According to r²SCAN, a (010)-oriented surface of monoclinic B4P2AsSb (Cm, no. 8) (5.0 Å thin film) (remark: doubtful: the cell isn't fully relaxed) has a γ_surf of 1.5 J/m2.
At the r²SCAN level, monoclinic MoNb2Ta5C8 (Pm, no. 6) shows a DOS within ~0.4 eV of E_F of 0.656 states/eV per atom and an alloy formation enthalpy from the Fmm2 parent compounds Ta3NbC4 and NbMo3C4 of 2.085 meV atom⁻¹.
At the r²SCAN level, a neutral gallium monovacancy (site 1 of 6) in rhombohedral Ga6InP5As2 (R3m, no. 160) (42-atom supercell) shows a mean outward relaxation of the nearest neighbours around the defect of -0.042 Å and a maximum change in position of a host atom of 0.165 Å.
At the HSE level, the (11-20) surface of Pd3Au2In2Sn (R3m) (11.1 Å film) shows a theoretical energy band gap of 0.0 eV.
At the r²SCAN level, tetragonal Sn6Ru4Ca (I-42m, no. 121) shows a lattice parameter a of 6.887 Å, a unit-cell edge length c of 9.844 Å, a density ρ of 8.228 g cm⁻³, an average distance from each atom to its closest neighbor of 2.661 Å and a minimum distance between any two atoms of 2.569 Å.
According to GGA-PBEsol, the (10-11) surface of Rh2Ni3 (R-3m) (6.7 Å film) has a magnetic moment per atom of 0.6 μB per atom.
Measurements on GeSe (Pnma) find a = 10.842, b = 3.839, c = 4.395 Å (295 K, powder XRD, on the paper's own axes). According to r²SCAN+rVV10, alpha-GeSe (Pnma) has a lattice parameter a of 10.97 Å, a b-axis length of 3.798 Å and a unit-cell edge length c of 4.539 Å.
According to r²SCAN, substitutional yttrium on the titanium site (12-fold site) in tetragonal Ti5Se4 (I4/m, no. 87) (1-in-15 replacement) has a substitutional energy of 1.5 eV.
According to HSE, a film with its surfaces parallel to the (100) planes of Zn2BeTe3 (roughly 8 Å in thickness, a {110} face of the cubic parent, outermost tellurium substituted with sulfur) has a theoretical smallest direct gap of 2.374 eV.
According to RS-DDH, substitutional lead on the tin site in tetragonal SnCdNa2Te4 (I-4, no. 82) (1-in-4 replacement) has a theoretical largest eigenvalue gap in the neighborhood of the Fermi level of 1.564 eV and a theoretical highest occupied to lowest unoccupied eigenvalue gap of 1.564 eV.
According to r²SCAN+rVV10, a freestanding sheet of Pd2FeO6 has a vacuum work function of 7.2 eV.
At the r²SCAN level, the (110) surface of IrCo2Ni2Al5 (P4mm) (6.1 Å film) shows a vacuum work function of 4.9 eV.
According to GGA-PBEsol, orthorhombic Hf2K2Br5Cl (Amm2, no. 38) has a volume of 29 Å^3/atom.
According to HSE, a (001)-oriented surface of orthorhombic HfCu2BaSe4 (I222, no. 23) (8.5 Å thin film) has a γ_surf of 0.2 J/m2.
At the r²SCAN level, TiRh3In2 (P4/mmm) shows a theoretical energy band gap of 0.0 eV.
According to r²SCAN, rhombohedral Zn2Cd5Se3Te4 (R3m, no. 160) has a lattice parameter a of 4.415 Å and a unit-cell edge length c of 75.88 Å.
According to GGA-PBEsol, Ca2MgAg3Al4 (P-4m2) has a DOS within ~0.4 eV of E_F of 0.500 states/eV per atom.
At the vdW-DF-C09 level, monoclinic Zn3Hg3Se4Te2 (Cm, no. 8) shows a theoretical energy band gap of 0.0 eV.
According to r²SCAN, Ta2WMo2 (Fmm2) has a lattice parameter a of 3.202 Å, a b-axis length of 4.599 Å and a unit-cell edge length c of 22.42 Å.
At the SevenNet-0+D3(BJ) (machine-learned potential) level, substitutional chlorine on the sulfur site (site 1 of 6) in trigonal HgCd7S6Te2 (P3m1, no. 156) (1-in-18 replacement) shows a substitutional energy of -0.3 eV.
At the GGA-PBEsol level, substitutional antimony on the arsenic site (site 2 of 6) in triclinic In7PAs6 (P1, no. 1) (1-in-12 replacement) shows a substitutional energy of 0.4 eV.
According to MACE-MPA-0 (machine-learned potential), a neutral Ge vacancy (4-fold site) in NiNbGe2 (P4/nmm) (32-atom cell, from the pure elements) has a ΔE_f of 2.7 eV.
At the PBEsol+DMFT level, neutral hydrogen at an interstitial site in monoclinic GaCrInF6 (C2, no. 5) (27-atom supercell) shows a long-time d-shell moment in the paramagnet (maximum over sites) of 3.938 μ_B and a maximum equal-time d-shell moment of 3.965 μ_B.
According to HSE, neutral cobalt on the iron site (6-fold site) in rhombohedral Co2Fe (R3m, no. 160) (24-atom supercell) has a DOS within ~0.4 eV of E_F of 0.332 states/eV per atom, a spin polarisation near the Fermi level of -41.81 %, a net spin magnetization integrated over the cell of 53.53 μ_B and a maximum site-projected spin moment of 3.276 μ_B.
At the HSEsol level, a (100)-oriented surface of tetragonal Zn4Th (I4/mmm, no. 139) (4.2 Å thin film) shows a vacuum work function of 4.2 eV.
According to HSE, orthorhombic ordered K0.5Na0.5C (Pnma, no. 62) has a volume of 19 Å^3/atom.
According to r²SCAN+SOC, Au4Si (C2221) (remark: doubtful: it includes the strain energy of another functional's geometry) has an enthalpy of formation of 0.0 eV/atom.
According to HSE, a neutral O vacancy (6-fold site) in Mg6AlO8 (Fm-3m) (60-atom cell) has a DOS within ~0.4 eV of E_F of 0.394 states/eV per atom.
At the HSE level, monoclinic In8Cu2Li2As3PS8 (Pm, no. 6) shows a theoretical energy band gap of 1.1 eV.
According to HSE, the (010) surface of Ba2SrSn2Sb4 (C2/m) (10.7 Å film) (remark: doubtful: this k-mesh is coarse for a metal) has an ionization potential (IP) of 3.3 eV.
According to HSE, orthorhombic Fe4EuCaSi4 (Cmmm, no. 65) (remark: doubtful) has an enthalpy of formation of -0.3 eV/atom.
According to GGA-PBEsol, substitutional gallium on the aluminum site (site 1 of 3) in orthorhombic Al4Au3MgCa2 (C222, no. 21) (1-in-12 replacement) (remark: doubtful: it relaxed to a cell whose proportions differ from the given one's by over 8%) has a substitutional energy of 0.2 eV.